DFT results

Crystal	Space group	System	Functional	Remark	Result	expt.
CsVMoO6	Imma	-	r2SCAN meta-GGA	-	maximum local spin moment 0.000 μB	-
Ti3Al3C5	P63/mmc, no. 194	-	DFT (PBEsol)	-	atomic volume 10.5 Å³ per atom	-
wurtzite BN	-	ε = +3% along [0001], all other strain components zero	r2SCAN meta-GGA	without LO-TO splitting	ω_max(Γ) 1121 1/cm	unstrained BN (hexagonal, AA' stacking, P63/mmc): highest zone-centre phonon 1366 cm⁻¹ (Raman spectroscopy)
HfTi4N5	Immm	-	optB88-vdW	-	atomic volume 10.1 Å³ per atom	-
Mn2SeTe	P-4m2, no. 115	-	DFT (PBE)	not the ground state	avg. Fermi velocity v_F 1.669 10⁵ m/s; maximum local spin moment 4.319 μB	-
Ca4SnPbO8	P2/m, no. 10	under biaxial strain of -1% in the (100) plane	r2SCAN meta-GGA	-	E_strain 2.426 meV per atom; mean in-plane stress σ_∥ (positive = tensile) -2.654 GPa	-
Pd2MnPt3Ni2	Cmmm, no. 65	-	LDA (VWN)	-	net magnetization 0.61 μ_B/atom	-
SnSi2GeO8	C2, no. 5	-	r2SCAN meta-GGA	-	computed VBM–CBM gap 4.15 eV	-
W4MoN5	Cm, no. 8	-	DFT (PBE)	-	atomic volume 10.4 Å³ per atom	-
Hf3TiN4	Pm-3m, no. 221	under biaxial strain of +1% in the (111) plane	SevenNet-0 (machine-learned potential)	-	atomic volume 11.4 Å³ per atom	-
β-Si3N4	-	initial space group P63/m	DFT (PBEsol)	-	static dielectric constant κ 8.3	static permittivity 7.9 (ceramic, hot-pressed, at 10 GHz)
In5AlAs4P2	Pmm2, no. 25	-	DFT (PBEsol)	-	atomic volume 26.3 Å³ per atom	-